Calculations on Fe8VZr3 (P3m1) with r²SCAN yield a formation energy of -0.13 eV per atom. With a calculation of effective masses (r2SCAN on HSE06's structure, without spin-orbit coupling), we obtain for Ga2O6Sr3 (I4/mmm) (remark: or more) a hole mass in the heaviest direction of 50 mₑ. With r²SCAN, we obtain for Ga3Y5 (P6_3/mcm) a volume of 26.5 Å³ per atom. Experimentally, Ga3Y5 (P4/ncc) has a volume of 25.85 Å³/atom (diffraction). Calculations on Ca2NbO4 (Pbam) with HSE yield a calculated band gap with spin-orbit coupling of 1.93 eV.